corundum-type Mg4Ta2O9: theory against experiment

Volume: calculated: HSE06 10.76 Å³/atom; TPSS 10.95 Å³/atom; SevenNet-0 (machine-learned potential) 11.14 Å³/atom; r2SCAN 10.74 Å³/atom; HSEsol 10.55 Å³/atom; BEEF-vdW 11.2 Å³/atom; PET-MAD-S 1.6 (machine-learned potential) 10.74 Å³/atom; vdW-DF-cx 10.87 Å³/atom; r²SCAN+D4 10.69 Å³/atom; PBEsol 10.77 Å³/atom; revPBE 11.34 Å³/atom; PBE0 10.76 Å³/atom; SevenNet-l3i5 (machine-learned potential) 11.13 Å³/atom; r²SCAN+D3 10.65 Å³/atom | experiment: 10.82 Å³/atom (diffraction)
Lattice constant a: calculated: PBEsol 5.159 Å; rVV10 5.211 Å; PBE 5.207 Å; rev-vdW-DF2 5.181 Å; HSE06+D3 5.111 Å; optB86b-vdW 5.178 Å; RPBE 5.255 Å; HSE06 5.153 Å; LDA 5.104 Å; r2SCAN 5.151 Å; revPBE+D3 5.17 Å; revTPSS 5.178 Å; r²SCANh 5.145 Å; PBE0 5.156 Å | experiment: 5.165 Å (diffraction); 5.17 Å (Nb2Mn4O9 type)